Computed values

1. SrMn$_{3}$HfN$_{5}$ [P4/nmm, No. 129]: r2SCAN V/N 14.3 Å³ per atom
2. LiFe$_{3}$Mo$_{2}$O$_{8}$ [C2/m, No. 12]: r2SCAN+U V/N 11.1 Å³ per atom
3. ScTi4P5 [C2/c]: r2SCAN+rVV10 V/N 16.0 Å³ per atom
4. KSr$_{2}$OsTc$_{2}$O$_{9}$ [I4/mmm, No. 139]: HSE06 V/N 12.2 Å³ per atom
5. MnSn$_{2}$O$_{6}$ [P4$_{2}$/mnm, No. 136]: r2SCAN+U V/N 11.1 Å³ per atom
6. tungsten triselenide [Immm, No. 71]: r2SCAN+rVV10 V/N 30.8 Å³ per atom
7. TiWO$_{5}$ [P2$_{1}$/c, No. 14], no spin: r2SCAN+rVV10 V/N 11.1 Å³ per atom
8. TlTeF$_{5}$ [Pnma, No. 62]: r2SCAN+rVV10 V/N 16.7 Å³ per atom [observed: volume 17.93 Å³/atom (diffraction)]
9. FeSi3 [Cmmm]: r2SCAN V/N 13.3 Å³ per atom
10. HfGe$_{3}$ [Cmcm, No. 63]: r2SCAN V/N 19.1 Å³ per atom
11. rhombohedral bismuth telluride [R-3m, No. 166]: r2SCAN+rVV10 V/N 35.1 Å³ per atom [observed: volume 33.95 Å³/atom (diffraction)]
12. Tc(NH3)2O(OH)2 [C2]: r2SCAN+rVV10 V/N 7.8 Å³ per atom
13. RuAl$_{2}$Si [R-3m, No. 166]: r2SCAN V/N 16.5 Å³ per atom
14. Nb$_{3}$C [C2/m, No. 12]: r2SCAN V/N 15.2 Å³ per atom
15. BiSbSe$_{4}$ [C2/m, No. 12]: r2SCAN+rVV10 V/N 29.7 Å³ per atom
16. AgGeSiTe4 [P4/nmm]: r2SCAN+rVV10 V/N 26.1 Å³ per atom
17. La$_{20}$Mn$_{8}$AgC$_{12}$Sb$_{7}$ [Fm-3m, No. 225]: r2SCAN V/N 23.2 Å³ per atom
18. La$_{2}$YRhO$_{6}$ [P2$_{1}$, No. 4]: r2SCAN V/N 13.8 Å³ per atom
19. Fe3ScO6 [Pna21]: r2SCAN+U V/N 11.1 Å³ per atom
20. Zn$_{2}$Ti$_{2}$O$_{5}$ [C2/m, No. 12]: r2SCAN+U V/N 13.4 Å³ per atom
21. FeReO$_{4}$ [P2$_{1}$2$_{1}$2, No. 18]: r2SCAN+U V/N 10.6 Å³ per atom
22. YAlB$_{2}$O$_{6}$ [P2$_{1}$2$_{1}$2$_{1}$, No. 19]: r2SCAN+U V/N 9.0 Å³ per atom
23. CuNiHfO$_{4}$ [Pc, No. 7]: r2SCAN+U V/N 10.8 Å³ per atom
24. B2O2S [R-3c]: r2SCAN+rVV10 V/N 15.2 Å³ per atom
25. LaCoNi$_{4}$ [P6/mmm, No. 191]: r2SCAN V/N 14.0 Å³ per atom
26. Y2AgCuO4 [C2/m]: r2SCAN V/N 15.8 Å³ per atom
27. gallium antimonate [I4$_{1}$/a, No. 88]: r2SCAN V/N 10.4 Å³ per atom
28. Cr2GaGe [P4/nmm]: r2SCAN V/N 15.3 Å³ per atom
29. iron diboride [Pmmn, No. 59]: r2SCAN V/N 7.6 Å³ per atom [observed: FeB2 (P6/mmm): volume 8.12 Å³/atom (diffraction)]
30. SrMn$_{3}$O$_{4}$ [I-42m, No. 121]: r2SCAN+U V/N 13.9 Å³ per atom
31. ordered PbZr$_{0.75}$Ti$_{0.25}$O$_{3}$ [I4mm, No. 107]: r2SCAN V/N 14.2 Å³ per atom
32. NiBeB [Pnma, No. 62]: r2SCAN V/N 7.7 Å³ per atom